KNiSn3 (space group #107) | r²SCAN+rVV10 | crystal density 6.14 g/cm3 | energy relative to the most stable decomposition products 61 meV per atom | cohesive energy 3.44 eV atom⁻¹ | D(EF) 0.44 per eV per atom
MoTe2:Nb ([Nb] = 10^18.5 cm⁻³, growth temperature 650 °C, anion share 0.3) | Our DFT code (r²SCAN) (remark: an upper limit) | base-10 logarithm of the compensating charge per cubic centimeter 12
Ce2ThO6 (space group #139) | r2SCAN | net magnetic moment μ 0.00 μ_B/atom
BaLa3 (space group #221) | PBE | crystal density 5.66 g/cm3 | energy relative to the most stable decomposition products 151 meV per atom | cohesive energy 3.50 eV atom⁻¹ | D(EF) 1.99 per eV per atom
Si: the Si(001) surface with 2 Br and 2 Si added, structure 978bb5 | r2SCAN | E − E_start -0.46 eV
NaMgH3 (space group R-3) | r2SCAN | volume 11.8 Å³/atom; vs experiment: NaMgH3 (Pnma): volume = 11.38 Å³/atom (diffraction)
kyanite-type Al2GeO5 (space group #2) | r2SCAN | ΔHf -2.76 eV atom⁻¹
HfRuP (space group P-62m), (20-21) surface | r2SCAN | specific surface energy 1.89 J/m^2
tetragonal Sr2NiWO6, neutral vacancy on the O sublattice (V_O), O-rich | r²SCAN+U | energy of formation 5.69 eV
Pb2WO5 (space group #12) | r2SCAN | crystal density 7.98 g/cm3 | cohesive energy 5.35 eV atom⁻¹
NV⁻ in diamond at (0, 0, +1)% strain, 0.8% ¹³C | VASP (PBE) and PyCCE | isotropic ¹³C HFCC at C1 95.6 MHz | number of nuclear memory qubits per defect 0.237 | T2* 2.98 µs | T2 1.23 ms
HgSnAs2 (space group #122) | r²SCAN+rVV10 | crystal density 6.93 g/cm3 | energy relative to the most stable decomposition products 18 meV per atom | cohesive energy 2.62 eV atom⁻¹ | D(EF) 0.01 per eV per atom
LiRuGe (space group #63) | r2SCAN | energy relative to the most stable decomposition products 15 meV per atom | D(EF) 0.32 per eV per atom
wurtzite ZnSe | HSE06 | calculated energy band gap 2.52 eV; vs experiment: band gap = 2.8 eV (wurtzite, 0 K, direct)
LaIrInSn2 (space group #129) | r2SCAN | volume 25.1 Å³/atom
magnesium zeolitic imidazolate framework with the CN group in the 2-position and hydrogen in the 4,5-positions | Our DFT code (PBE-D4) | εs 2.75 | ρ_calc 0.811 g/cm3 | diameter of the largest included sphere (Di) 10.3 Å
Si-face 3C-SiC(111) terminated with 2/3 F and 1/3 H under −1.5% strain | Our DFT code (r²SCAN) | IP 7.59 eV | E_vac − E_CBM 5.97 eV
ThRuIn(101) surface (space group #62) | r2SCAN | adsorption energy of intact CH4 (r²SCAN) -0.09 eV | r2SCAN dissociative adsorption energy of CH4 (adjacent fragments) 0.42 eV
β-Ag2MoO4 | r2SCAN | crystal density 6.21 g/cm3 | energy relative to the most stable decomposition products -25 meV per atom | cohesive energy 4.56 eV atom⁻¹; vs experiment: density = 6.18 g/cm³
Mg2In (space group #63) | r2SCAN | crystal density 3.97 g/cm3 | cohesive energy 2.03 eV atom⁻¹ | D(EF) 0.37 per eV per atom
Ge: germanium with 2 O and 1 Si added, structure 5998ce | Our DFT code (PBEsol) | E − E_start -1.60 eV
Rb2Pd3S4 (space group #69) | r2SCAN | crystal density 4.57 g/cm3 | energy relative to the most stable decomposition products -67 meV per atom | cohesive energy 3.71 eV atom⁻¹
ZnSiF6 (space group #148) | HSE06+D3 | net magnetic moment μ 0.00 μ_B/atom
NiPtGe (space group P-62m) | r2SCAN | net magnetic moment μ 0.00 μ_B/atom
LiAlO2(110) surface (space group #122) | r2SCAN | ionization potential 6.42 eV
YPS4(001) surface (space group #2) | r²SCAN+rVV10 | specific surface energy 0.12 J/m^2
Ca3Mg2Sb2Te2 (space group #166) | HSE06 | calculated energy band gap 1.64 eV
WIr(112) surface (space group #123) | PBE | specific surface energy 3.24 J/m^2
Hg impurity in 800-nm-thick Ga21In15N36 with a doping concentration of 4 × 10¹⁷ cm⁻³ | drift-diffusion with HSE06 capture coefficients and PBE+U band edges corrected to HSE06 | open-circuit voltage (VOC) 1.49 V
LaYReRu3(0001) surface (space group #164) | PBE | work function φ 2.44 eV
TiN on 1.9 nm HfO2 and 0.7 nm SiO2, oxygen plane with 3 N, contact plane with 4 Mo | drift-diffusion with the PBEsol barrier (HSE06 oxide band edges) | threshold voltage 0.277 V | channel charge density 6.28 10¹²/cm²
TlBaOBr (space group #11) | r²SCAN+rVV10 | volume 27.3 Å³/atom